DFT results

Ca2MgGe2 [P4/mbm] | DFT (r2SCAN) | net magnetic moment μ: 0.1 Bohr magnetons per atom
ThCr2Si2-type As2BaPd2, (103)-oriented surface | DFT (r2SCAN) | workfunction: 3.4 eV
O14Pb5Ti5 [P1] | r²SCAN+U | formation enthalpy: -2.4 eV per atom
Ba2MoO5 [P4mm] | DFT (r2SCAN) | high-frequency dielectric constant ε_∞ (r2SCAN): 3.75
α-dicobalt silicide, (210)-oriented surface | DFT (r2SCAN) | E_surf: 2.1 J/m²
barium iodate [Fdd2] | r²SCAN+rVV10 | net magnetic moment μ: 0.0 Bohr magnetons per atom
ordered Cs0.25Na0.75GaSb4 [Pm], temperature: 300 | Boltzmann equation in PET-MAD, on a structure that the potential relaxed and DFT didn't | direction-averaged lattice thermal conductivity at 300 K from the phonon BTE with a machine-learning interatomic potential: 0.47 W m⁻¹ K⁻¹ | phonon thermal conductivity in the direction of highest conductivity at 300 K from Boltzmann transport calculations with an ML potential: 0.85 W m⁻¹ K⁻¹ | lattice contribution to the thermal conductivity at 300 K, minimized over direction (Boltzmann equation, ML interatomic potential): 0.27 W m⁻¹ K⁻¹ | lattice thermal conductivity anisotropy ratio κ_max/κ_min at 300 K (BTE, machine-learned potential): 3.19 | mean lattice contribution to the thermal conductivity at 300 K with all elements monoisotopic (Boltzmann equation, machine-learnt potential): 0.47 W m⁻¹ K⁻¹ | mean relative phonon linewidth at 300 K (BTE, machine-learning potential): 5.69 %
Co3Hf2Ni [R-3m] | DFT (r2SCAN) (remark: with spin-orbit coupling) | energy above the convex hull of competing phases: 41 meV per atom
HgCd3Se4 [P-43m], (110) surface | r²SCAN+rVV10 | E_surf: 0.4 J/m²
6H-rubidium magnesium hydride, temperature: 300 | DFT (r2SCAN) | phonon thermal conductivity along the c axis at 300 K from r2SCAN Boltzmann transport calculations: 7.06 W m⁻¹ K⁻¹
C3S2Ta4 [R3m] | DFT (r2SCAN) | modulus of rigidity: 63 GPa | modulus of elasticity: 153 GPa
Ge16In4Li12MgZn12 [I-43m] | DFT (r2SCAN) | spectral width of the transparent region above the lowest plasmon frequency: 0.00 eV | width of the hyperbolic energy window: 0.00 eV | chroma C*: 44 | L* value: 68 | color coordinate a*: 32 | colour coordinate b*: 30
GeTa3 [P42/n], (210)-oriented surface | DFT (r2SCAN) (remark: perhaps lowered by a distortion) | E_surf: 2.5 J/m²
rutile MgF2 [P42/mnm] | first-order quasi-harmonic phonons in HSE06 (with r²SCAN's k-mesh correction) | HSE06 equilibrium volume at 300 K with phonon contributions: 11.15 Å³ per atom | α_a(300 K) from HSE06: 9.6 ppm/°C | HSE06 linear thermal expansivity parallel to b at T = 300 K: 9.6 ppm/°C | HSE06 linear thermal expansivity parallel to c at T = 300 K: 13.8 ppm/°C | fraction of the positive expansion contribution compensated by NTE modes (mode Grüneisen parameter γ_i < 0) at 300 K, calculated with HSE06: 5 % | maximum linear thermal expansion coefficient over all directions at 300 K (HSE06): 13.8 ppm/°C; vs experimental value: volume 10.87 Å³/atom (diffraction), linear thermal expansion coefficient 8.9 10⁻⁶/K (single crystal, in the basal plane, at 273 or 293 K), linear thermal expansion coefficient 13.6 10⁻⁶/K (rutile, along c, 298 K)
CuNi3Zn4 [I4/mmm] | DFT (r2SCAN) | volume: 12 Å³ per atom
Cs2SbBr6 [Fm-3m] | r²SCAN+rVV10 | formation enthalpy: -1.3 eV per atom; vs experimental value: Cs2SbBr6 (I41/amd): formation enthalpy -268.3 kcal/mol (298 K)
Hg2Sn [P-3m1], (01-11)-oriented surface | r²SCAN+rVV10 | workfunction: 4.2 eV
Na4Li2GeSbS2 [Pm] | DFT (r2SCAN) | minimum plasma energy over polarizations: 1.16 eV | ratio of the second-largest to the largest principal plasma energy: 0.91 | α_sol (flat surface): 79 % | daylight transmittance at a film thickness of 10 nm: 76 % | plasmonic quality factor −ε_1/ε_2 at 633 nm: 0.00 | reflectance at 633 nm: 18 %
ordered Mg0.25Zn0.75O [P-43m] | DFT (r2SCAN) | bulk modulus: 143 GPa
F6MoTl3 [C2/m] | DFT (r2SCAN) | calculated minimum direct band gap: 1.27 eV
InMg23Sr6 [Fm-3m], (210)-oriented surface | DFT (r2SCAN) (remark: perhaps lowered by a distortion) | E_surf: 0.7 J/m²
O4Zr3 [Pmm2] | DFT (r2SCAN) | net magnetic moment μ: 0.0 Bohr magnetons per atom
Co4Fe4Ga2TiZn [I-4m2] | DFT (r2SCAN) | modulus of rigidity: 56 GPa | modulus of elasticity: 147 GPa
Zr2Si3 [I-4m2] | DFT (r2SCAN) | crystal density: 5.18 g cm⁻³ | energy above the convex hull of competing phases: 5 meV per atom | cohesion energy: 5.86 eV per atom | density of states at the Fermi level: 0.22 per eV per atom